DFT results

According to r²SCAN, orthorhombic RbLiS in Pnma, #62 has a V/N of 27 Å3/atom. In the lab, RbLiS (P4/nmm) shows a volume of 23.67 Å³/atom (diffraction). At the r²SCAN level, hexagonal NaSnP in P63mc, #186 shows a theoretical density of 3.74 g cm⁻³, an E_hull (compound itself excluded from the hull) of -45 meV/atom and an atomisation energy per atom of 2.97 eV atom⁻¹. According to r²SCAN, tetragonal CaPt2Zn2 in I4/mmm, #139 has an intrinsic resistivity at 300 K of 11 micro-ohm cm. According to HSE06, wolframite-type ScTaO4 has a theoretical band gap of 5.8 eV. According to r²SCAN, orthorhombic PrOsC2 in Amm2, #38 has an E_f of -0.1 eV atom⁻¹. At the r2SCAN+rVV10 level, Cs3OBr in P63/mmc shows a theoretical band gap of 2.2 eV. At the r2SCAN+rVV10 level, monoclinic KIO3 in Pc, #7 shows an E_f of -1.1 eV atom⁻¹. Measurements on KIO3 (P1) find a formation enthalpy of -124.49 kcal/mol. At the r²SCAN level, tetragonal Lu2NiPd in P4/mmm, #123 shows an α²F-weighted log-average phonon energy from r2SCAN of 10.4 meV and a λ⟨ω²⟩ (r2SCAN) of 39 meV². According to r2SCAN+rVV10, from the elastic constants, monoclinic V2O5 in C2/m, #12 has a compressional wave speed in the polycrystal of 5.34 km/s, a vt (polycrystal) of 2.94 km/s and a Debye temperature (TD) derived from the elastic tensor of 369 K. According to r²SCAN, trigonal K3AlAs2O6 in P-3m1, #164 has an E_f of -2.0 eV atom⁻¹. According to r²SCAN, tetragonal CaAl2S4 in I-4, #82 has a static εr of 9. At the HSE06 level, chalcopyrite AgFeSe2 shows a theoretical band gap of 1.7 eV. As measured, it has a band gap of 0.23 eV (chalcopyrite). At the HSE06 level, orthorhombic CeZr2O6 in Pca21, #29 shows a theoretical band gap of 3.4 eV. According to HSE06, orthorhombic KC4N3 in Pmmn, #59 has a theoretical band gap of 5.1 eV. At the PBEsol level, cubic NaPdH3 in Pm-3m, #221 shows a ρel-ph (T = 300 K, lowest-resistivity direction) of 2.42 micro-ohm cm, a resistivity anisotropy ρ_max/ρ_min of 1.00, a phonon contribution to the electrical resistivity at 77 K (Ziman formula) of 0.10 micro-ohm cm, a phonon-limited (1/ρ)(dρ/dT) at room temperature of 0.83 % per K, an electron momentum relaxation time at room temperature (Drude model) of 44.2 fs and a DFT-PBEsol intraband plasma frequency of 6.77 eV. According to phonons at Γ and the response to a field (r2SCAN), rhombohedral SrHgO2 in R-3m, #166 (temperature: 300, bands: hse06, carriers: holes, doping: 19) has a static dielectric constant εs (AMSET input) of 6.9 and an effective polar phonon energy of 40 meV. At the r2SCAN, Reuss's bound at 300 K level, tetragonal NaPd2In in I4/mmm, #139 shows a BR (300 K, r2SCAN) of 86.5 GPa. At the anisotropic Eliashberg theory in PBEsol level, monoclinic Ba2Tl3Ga in Cm, #8 shows an anisotropic Eliashberg Tc of 0.0 K. At the r²SCAN level, orthorhombic YCoNi2B2 in Cmmm, #65 shows an E_f of -0.5 eV atom⁻¹. At the r²SCAN level, tetragonal Sr2GaTaO6 in I4/m, #87 (remark: without LO-TO splitting) shows a top zone-centre optical mode of 854 cm⁻¹. At the HSE06+D3 level, cubic Ga2SiF6 in Fm-3m, #225 shows a V/N of 15 Å3/atom. According to DD-r2SCANH with spin-orbit coupling, orthorhombic KY2CuS4 in Cmcm, #63 has a smallest vertical gap relative to the band gap Eg, both from DD-r2SCANH of 0.13 eV. According to r2SCAN with spin-orbit coupling, rhombohedral Rb2Au3Sb in R3m, #160 has a valence-band-edge spin splitting calculated with r²SCAN of 119 meV, a r²SCAN spin-splitting energy ΔE at the CBM of 77 meV and a valley splitting at the valence band maximum (r2SCAN) of 119 meV. According to r2SCAN+rVV10, orthorhombic BiSeI in Pmmn, #59 has a theoretical density of 6.40 g cm⁻³, an E_hull (compound itself excluded from the hull) of 45 meV/atom and an atomisation energy per atom of 2.68 eV atom⁻¹. As measured, BiSeI (Pnma) has a density of 7.16 g/cm³ (298 K, X-ray).